First-principles data

the (10-10) VSi2 surface [P6_222] (outer planes as cut: Si2/V/Si2/Si at depths of 0.0/0.6/1.3/1.9 Å) was studied in r2SCAN+rVV10//rev-vdW-DF2 (remark: not checked against measurements), where its work function equals 4.84 eV. Experiment gives VSi2 (P6222) a work function of 3.2 eV (298 K). Within r2SCAN, the (01-12) Ru surface [P6_3/mmc] (15.8 Å thick slab, relaxed (1×1) surface, cleaved between atomic layers 0.53 Å apart) is found to have a work function of 4.59 eV. Experiment gives Ru (hcp, P63/mmc) a work function of 4.8 eV (polycrystal). Within PBEsol, Ta(110) under 1.5% of biaxial tension is found to have a work function of 4.83 eV. Within PBEsol, the (100) face of platinum is found to have a work function of 5.80 eV. Within PBEsol, Cu(100) with Al on 1/4 of the lattice sites of the first layer (remark: the added element's arrangement is assumed) is found to have a work function of 4.62 eV. the (153) CoSi2 surface (fluorite structure, unreconstructed, vicinal to (111), terraces terminated by a complete Si-Co-Si trilayer, third most stable edge termination in PBEsol at mid-range chemical potentials, lowest-coordinated atom 4-fold Co, Si deficit of 1 per period relative to bulk plus terraces) was studied in RPBE on rescaled PBEsol geometries (remark: not checked against measurements), where its work function equals 4.30 eV. Within rev-vdW-DF2, the (01-11) surface of Ni2Al3 [P-3m1] (outer planes as cut: Al/Al/Ni/Al at depths of 0.0/1.1/1.4/1.9 Å, axes: 4.0 × 4.0 × 4.9 Å) (remark: not checked against measurements) is found to have a work function of 4.66 eV. Within RPBE//rev-vdW-DF2, the (011) surface of Rh2Si [Pnma] (outer planes as cut: Rh2/Rh2/Rh2/Si2 at depths of 0.0/0.4/1.3/1.4 Å, axes: 5.5 × 3.9 × 7.4 Å) (remark: not checked against measurements) is found to have a work function of 4.51 eV. Within optB88-vdW//rev-vdW-DF2, the (213) surface of VAl3 [I4/mmm] (outer planes as cut: Al/Al/Al/V at depths of 0.0/0.4/0.7/1.1 Å, axes: 3.8 × 3.8 × 8.3 Å) (remark: not checked against measurements) is found to have a work function of 4.56 eV. bare Co(0001) was studied in r2SCAN+rVV10, where its work function equals 5.11 eV. The (211) surface of Al3Ti [I4/mmm] (outer planes as cut: Al/Al/Al/Ti at depths of 0.0/0.4/0.8/1.3 Å, axes: 3.8 × 3.8 × 8.6 Å) was studied in r2SCAN+rVV10//rev-vdW-DF2 (remark: not checked against measurements), where its work function equals 4.33 eV. Within r2SCAN, the (100) Ag surface [Fm-3m] (16.4 Å thick slab, relaxed (1×1) surface, cleaved between atomic layers 2.05 Å apart) is found to have a work function of 4.21 eV. In experiments on it, the work function is 4.64 eV (fcc, (100) face, photoelectric measurement). Within rev-vdW-DF2, the (111) TiSi surface [Pnma] (outer planes as cut: Si/Ti/Ti/Si at depths of 0.0/0.3/0.5/0.8 Å, axes: 6.5 × 3.6 × 5.0 Å) (remark: not checked against measurements) is found to have a work function of 4.27 eV. the (775) Rh surface [Fm-3m] (non-reconstructed, misoriented from the (111) plane) was studied in RPBE on rescaled PBEsol geometries (remark: not checked against measurements), where its work function equals 4.79 eV. Experiment gives Rh (Fm-3m) a work function of 4.65 eV. Within r2SCAN+rVV10, the (10-10) C surface [P6_3/mmc] (graphitic structure, 17.0 Å slab, relaxed in the 1×1 cell, a cut that shares one atomic plane's atoms between the two sides) (remark: may depend on the slab's thickness; r2SCAN probably overstates the clean faces' magnetism) is found to have a work function of 4.50 eV. When C (phase not stated) is measured, the work function is 4.34 eV (Richardson work function, not temperature-corrected, thermionic emission). the (011) ZrSi2 surface [Cmcm] (outer planes as cut: Zr/Si2/Zr/Si at depths of 0.0/0.5/1.0/1.2 Å, axes: 3.7 × 14.8 × 3.7 Å) was studied in RPBE//rev-vdW-DF2 (remark: not checked against measurements), where its work function equals 3.66 eV. In experiments on ZrSi2 (Cmcm), the work function is 3.95 eV.